Computed values

ordered Mg0.5Hg0.5Cl2 in P-4m2, #115 | PBE+D3(BJ) | volume: 27.0 Å³/atom
hafnium niobium nitride Hf3Nb5N8 in Pmm2, #25 | r2SCAN+SOC (remark: doubtful: it includes the strain energy of another functional's geometry) | energy of formation: -1.49 eV/atom
CdCo6Ge6 in P6/mmm | GGA-PBE (remark: without LO-TO splitting) | top optical phonon: 342 cm-1
cadmium nickel sulfide CdNiS2 in Fd-3m, #227 | LDA | volume: 15.4 Å³/atom
wurtzite MgO, -2.4% uniaxial strain along [1-100], other dimensions held | PBE0@PBE | calculated smallest direct gap: 5.984 eV; vs expt.: unstrained MgO (Fm-3m): band gap 7.7 eV (direct, optical)
AuCuIn4 in I422 | GGA-PBE (remark: doubtful: the k-mesh, or the interpolation on it, may be too coarse) | density of states within about 0.2 eV of the Fermi level: 0.370 states/eV per atom
Zn-Ag-Sn compound ZnAg2Sn in Fm-3m, #225 | GGA-PBEsol (remark: doubtful: the cell is unstable against strain in DFT) | elastic constant C11: 70.50 GPa | elastic constant C12: 93.98 GPa | elastic constant C44: -13.10 GPa
ordered Cd0.5Hg0.5S in P3m1, #156 | GGA-PBE (remark: without LO-TO splitting) | top optical phonon: 296 cm-1
tantalum niobium molybdenum phosphide TaNbMoP3 in Amm2, #38, +1% uniaxial strain along [100] | GGA-PBEsol | volume: 15.1 Å³/atom
TaWRe2P4 in Amm2 | GGA-PBEsol | density of states within about 0.2 eV of the Fermi level: 0.504 states/eV per atom
tantalum vanadium oxide TaVO4 in Pmn21, #31, on the lattice of TaNbO4 | r²SCAN | density of states within about 0.4 eV of the Fermi level: 0.295 states/eV per atom | spin polarisation near the Fermi level: 76.19 % | largest spin moment on one atom: 1.460 μB
indium bismuth bromide In2BiBr in Imm2, #44 | PET-OMat-S (machine-learned potential) (remark: doubtful: it relaxed to a cell whose proportions differ from the given one's by over 8%) | energy of formation: -0.30 eV/atom
indium gallium aluminum nitride In2GaAlN4 in P3m1, #156, -1.2% uniaxial strain along [0001] | GGA-PBE | calculated band gap: 0.65 eV
WMoS4 in Pm, -0.5% biaxial strain in the (001) plane | PET-OMAD-S+D3(BJ) (machine-learned potential) | volume: 16.2 Å³/atom
Ta4ZrN5 in P-6m2, on the lattice of Ta4NbN5 | GGA-PBEsol | calculated band gap: 0.00 eV
MoWS2Se2 in P-6m2, #187 | GGA-PBE | calculated smallest direct gap: 1.141 eV; vs expt.: MoWS2Se2 (alloy, P63/mmc): optical gap 1.74 eV (nanostructure, UV-Vis absorbance)
cobalt nickel silicide Co3NiSi8 in Cmmm, #65, at 4 GPa | PW91 | density of states within about 0.4 eV of the Fermi level: 0.272 states/eV per atom
Mn-Ni-Sn compound Mn3Ni3Sn2 in Amm2, #38, -1.2% biaxial strain in the (001) plane | GGA-PBEsol | density of states within about 0.2 eV of the Fermi level: 0.849 states/eV per atom | spin polarisation near the Fermi level: -5.80 % | largest spin moment on one atom: 2.242 μB | energy relative to the unstrained cell: 2.760 meV/atom | mean in-plane stress, positive in tension: -3.110 GPa
Zn2CdSSe2 in P3m1, #156, at 1.5 GPa | SevenNet-0 (machine-learned potential) | volume: 23.8 Å³/atom
CuAgInGaO4 in P3m1 | SevenNet-0 (machine-learned potential) | bulk modulus: 129 GPa
naquite (FeSi), +0.8% uniaxial strain along [111] | SevenNet-0 (machine-learned potential) | volume: 11.0 Å³/atom
ilmenite SnMgO3 | MACE-MPA-0 (machine-learned potential) | volume: 11.7 Å³/atom
Cs3SbAsI9 in P3m1, #156 | PET-OMat-S (machine-learned potential) | volume: 47.9 Å³/atom
europium thulium tantalum oxide Eu2TmTaO6 in Fm-3m, #225 | PBE+U | lattice constant a: 8.347 Å